DFT results

At the LDA level, IrO2 [P42/mnm] (-2% uniaxial strain along [001]) shows a lowest optical-branch frequency at the BZ center (negative for an imaginary mode) of 156.1 cm⁻¹.
In experiments on unstrained InN (P63mc), the volume is 15.39 Å³/atom (diffraction). According to PW91, wurtzite InN [P63mc] (+1% biaxial strain in the (11-20) plane) has a V/N of 17 Å^3/atom.
At the vdW-DF2 level, Be4CuAl [F-43m] shows an average DOS within approximately ±0.2 eV of the Fermi level of 0.133 states/eV per atom.
At the PET-MAD-S 1.6 (machine-learned potential) level, Hf3TiVN5 [Imm2] (-1% uniaxial strain along [010]) shows a V/N of 11 Å^3/atom.
According to PET-OMAD-S+D3(BJ) (machine-learned potential), Sn3S5Se [P3m1] has a lowest optical-branch frequency at the BZ center (negative for an imaginary mode) of 31.26 cm⁻¹.
At the GGA-PBEsol level, AlVSi2S2 [P4mm] (remark: doubtful: it includes the strain energy of another functional's geometry) shows a heat of formation of -0.5 eV atom⁻¹.
In the lab, CaCl2 (Pnnm) shows a volume of 28.09 Å³/atom (diffraction). According to r²SCAN+D3(BJ)-ATM, orthorhombic CaCl2 [Pnnm] has a V/N of 28 Å^3/atom.
At the r²SCAN level, WO3 [P-42_1m] (at 8 GPa) shows an enthalpy difference with respect to the P4/ncc structure of 33.00 meV/atom.
According to GGA-PBE, MnNi2 [P-3m1] has a V/N of 11 Å^3/atom.
At the GGA-PBEsol level, Sr2HfTiO6 [Amm2] shows an average electron effective mass of 1.75 mₑ.
According to PBE+U, Ca2PbV2O8 [R3m] has a heat of formation of -2.7 eV atom⁻¹.
According to GFN1-xTB (tight binding), WMoS2Se2 [Pm] (remark: doubtful) has an average electron effective mass of 0.85 mₑ.
According to GGA-PBE, Nb3W4 [Cm] (+1.5% shear strain between [010] and [001]) has an avg. NN distance rNN of 2.759 Å, a shortest Nb–neighbor distance in the first coordination shell of 2.749 Å and a longest Nb–X distance (X = first-shell neighbor) of 3.279 Å.
At the PBE+D3(BJ) level, Hf3ZrS6Se2 [Cm] (-2.4% biaxial strain in the (100) plane) shows an a of 24.37 Å, a cell parameter along the b axis of 3.552 Å, a cell parameter along the c axis of 6.134 Å, a crystallographic density Dx of 6.311 g/cc, an avg. NN distance rNN of 2.541 Å and a shortest Hf–neighbor distance in the first coordination shell of 2.516 Å.
At the rSCAN level, YAl2N3 [P-3m1] shows a V/N of 10 Å^3/atom.
At the r²SCAN level, Pb4C3Ge [P3m1] (remark: doubtful: it includes the strain energy of another functional's geometry) shows a heat of formation of 1.2 eV atom⁻¹.
According to optB88-vdW, Ag2PbGeTe4 [Ama2] (-1.6% biaxial strain in the (001) plane) has an average electron effective mass of 0.73 mₑ.
Experiment gives unstrained Fe (α bcc, Im-3m) a density of 7.9 g/cm³. According to GGA-PBE, bcc Fe [Im-3m] (+2% biaxial strain in the (001) plane) has a crystallographic density Dx of 7.978 g/cc, an avg. NN distance rNN of 2.473 Å, a shortest Fe–neighbor distance in the first coordination shell of 2.473 Å, a longest Fe–X distance (X = first-shell neighbor) of 2.473 Å and an ε⊥ (normal to the (001) plane) of -2.001 %.
According to GGA-PBEsol, Ag3Cu3In2 [Pmm2] has a longest Ag–X distance (X = first-shell neighbor) of 3.285 Å.
At the r²SCAN level, OsFeSb3As [Pm] (remark: doubtful) shows an average DOS within approximately ±0.2 eV of the Fermi level of 0.096 states/eV per atom.
According to GGA-PBE, gamma′-Fe4C (+3% uniaxial strain along [111]) has a V/N of 11 Å^3/atom.
At the MACE-MPA-0 (machine-learned potential) level, Nb3N2O3 [Cmc2_1] (remark: doubtful: it relaxed to a cell whose proportions differ from the given one's by over 8%) shows a G_VRH of 37.94 GPa and a VRH Young's modulus of 104.3 GPa.
According to GGA-PBE, ZrSiC2 [P63mc] has a hole effective mass (harmonic mean over directions) of 0.751 mₑ.
At the r²SCAN level, Al3InN4 [Cm] (+0.75% uniaxial strain along [010]) shows an a of 11.75 Å, a cell parameter along the b axis of 3.226 Å, a cell parameter along the c axis of 5.561 Å, a crystallographic density Dx of 4.484 g/cc, an avg. NN distance rNN of 1.919 Å and a shortest In–neighbor distance in the first coordination shell of 2.082 Å.
At the GGA-PBE level, CsCuCl2 [Cmcm] shows a V/N of 29 Å^3/atom.
At the GGA-PBE level, Mg3Zn2S5 [Immm] (-2% uniaxial strain along [010]) shows an average electron effective mass of 0.29 mₑ.
At the r²SCAN level, ScCrH2 [Pmmm] (+2% uniaxial strain along [001], other dimensions held) shows a net spin moment of 0.6 Bohr magnetons per atom.
At the r²SCAN level, HfSn3O8 [Immm] shows a V/N of 12 Å^3/atom.
According to r²SCAN, WMo [Cmmm] has an isotropic aggregate VP of 5.755 km s⁻¹, a polycrystalline transverse sound velocity of 3.110 km s⁻¹ and a θD^el of 411.4 K.
According to HSEsol, ScAlO3 [R32] (R3 order with 43% unlike pairs) (remark: doubtful: it includes the strain energy of another functional's geometry) has a ΔE relative to the R3c configuration of 48.11 meV/atom.
At the LDA level, GeSiCSn [Pmm2] (at 15 GPa) shows an average DOS within approximately ±0.2 eV of the Fermi level of 0.230 states/eV per atom and a mean carrier speed at the Fermi energy of 8.995 10⁵ m/s.
According to r²SCAN, Na2O [Pn-3m] (on the lattice of Ag2O) has a calculated Eg^dir of 1.203 eV.